Calculated properties

compound	space group	system	functional	remark	result	measured
Nb3WMo6	Amm2	-	PET-OMat-S (machine-learned potential)	-	ΔHf -0.1 eV atom⁻¹	-
Pb3Sn2S2Se3	R3m	-1.5% (11-20) biaxial strain	r2SCAN meta-GGA	without LO-TO splitting	top zone-centre optical mode 226 cm-1	-
Cs2Na2SeIBr	I4mm	-	PBEsol0	-	calculated smallest direct gap 3.885 eV	-
K2CsNbO4	I-4	-	DFT (PBEsol)	-	volume 23 Å3/atom	-
Bi2WO6	Aea2	-2.25% uniaxial strain along [010], other dimensions held	HSE06 hybrid DFT	-	calculated bandgap 3.2 eV	-
BaLaAg2Sn2	P-3m1	-	MACE-MPA-0 (machine-learned potential)	-	bulk modulus B 37 GPa	-
ordered Hf0.5Ti0.5S2	Pmn2_1	-	PET-OMat-S (machine-learned potential)	-	ΔHf -1.3 eV atom⁻¹	-
RbInGeBr6	P312	-	DFT (PBEsol)	-	me* 0.76 m_0	-
ordered Mg0.5Zn0.5Se0.25Te0.75	P-4m2	applied [100]–[001] shear of +1.5%	DFT (PBEsol)	-	frequency of the lowest Γ-point optical mode (negative values denote imaginary frequencies) 36.69 cm-1	-
Ba2SrTeS2	Cm	-	DFT-LDA	doubtful: it includes the strain energy of another functional's geometry	ΔH_mix relative to Ba2SrS3 (P-3m1) and Ba2SrTe3 (P-3m1) 50.80 meV atom⁻¹	-
ScClI2	C2/m	-	r2SCAN+rVV10	-	calculated bandgap 2.3 eV	-
LiScSTe	P3m1	in the LiLuSTe lattice	HISS	-	frequency of the lowest Γ-point optical mode (negative values denote imaginary frequencies) 113.3 cm-1	-
ordered In0.5Al0.5N	P3m1	+1% (11-20) biaxial strain	HSE06 hybrid DFT	-	calculated bandgap 2.0 eV	In0.5Al0.5N (alloy, wurtzite, P63mc): optical gap = 2.56 eV (film, sputtered on sapphire, degenerate n-type 10^20-10^21 cm-3, Burstein-Moss shifted)
Sc2VZn	P4/mmm	on the lattice of Sc2NbZn	HSE06 hybrid DFT	-	calculated bandgap 0.0 eV	-
InGaY4P6	Cm	-	DFT-LDA	doubtful: it includes the strain energy of another functional's geometry	ΔHf -0.9 eV atom⁻¹	-
CuAgZnSiSTe3	P1	+1.6% (001) biaxial strain	HSE06 hybrid DFT	-	volume 26 Å3/atom	-
CaCuAsN	P4/nmm	-	DFT (PBEsol)	-	bulk modulus B 94 GPa	-
2H delafossite CuAlO2	-	-3.6% (11-20) biaxial strain	DFT (PBEsol)	without LO-TO splitting	top zone-centre optical mode 891 cm-1	unstrained CuAlO2 (delafossite, R-3m): highest zone-centre phonon = 767 cm⁻¹ (powder, Raman spectroscopy)
ordered Ba0.5Sr0.5Mg2AuAg	Amm2	-	r2SCAN meta-GGA	-	volume 25 Å3/atom	-
Ag3Ge	Pm-3m	-	DFT (PBEsol)	-	electron-phonon coupling strength λ 0.543; electron mean free path λ (300 K) 8.350 nm	-
ordered Si0.5Ge0.25Sn0.25	Fmm2	at 2 GPa	GFN1-xTB (tight binding)	-	volume 25 Å3/atom	-
Cu3Rh4Ge2	P-3m1	-	r2SCAN meta-GGA	-	volume 13 Å3/atom	-
KC2S2	I4/mmm	-	HSE12	-	calculated smallest direct gap 2.770 eV	-
ordered As2Se1.5Te1.5	Cm	under biaxial strain of -3% in the (100) plane, other dimensions fixed	r2SCAN+D3(BJ)	-	calculated bandgap 0.4 eV	unstrained As2Se1.5Te1.5 (alloy, amorphous): optical gap = 0.94 eV (optical absorption edge)
ordered CdSe0.6Te0.4	Imm2	in the Hg5Se3Te2 lattice	Stillinger-Weber (force field)	without LO-TO splitting	top zone-centre optical mode 246 cm-1	-
Ti2CuGe	P4/mmm	-	DFT (PBEsol)	-	elastic modulus C13 132.7 GPa; elastic modulus C33 203.4 GPa; elastic modulus C44 106.6 GPa; polycrystalline Poisson's ratio ν (Hill average) 0.340; aggregate compressional wave velocity VP 5.627 km s⁻¹; polycrystalline transverse sound velocity 2.770 km s⁻¹	-
ordered Mg0.2Cd0.4Zn0.4Te	R3m	-	r2SCAN meta-GGA	-	calculated bandgap 1.5 eV	-
SrYAgSe3	Cmcm	-	HSE06 hybrid DFT	-	ΔHf -1.7 eV atom⁻¹	-
Ta2W3CN4	P3m1	-	MACE-MPA-0 (machine-learned potential)	without LO-TO splitting	top zone-centre optical mode 481 cm-1	-
ZnTe	P6_422	-1.2% (11-20) biaxial strain	SevenNet-0+D3(BJ) (machine-learned potential)	-	total energy per atom referenced to zero strain 1.652 meV atom⁻¹; direction-averaged in-plane stress σip (positive for tension) -0.881 GPa	-
InGaAlSb3	Cc	-	evGW@r2SCAN	-	calculated bandgap 1.3 eV	-
Cs2GeP2	Ibam	under biaxial strain of -3.6% in the (100) plane, other dimensions fixed	DFT-LDA	-	total energy per atom referenced to zero strain 20.09 meV atom⁻¹; direction-averaged in-plane stress σip (positive for tension) -3.003 GPa	-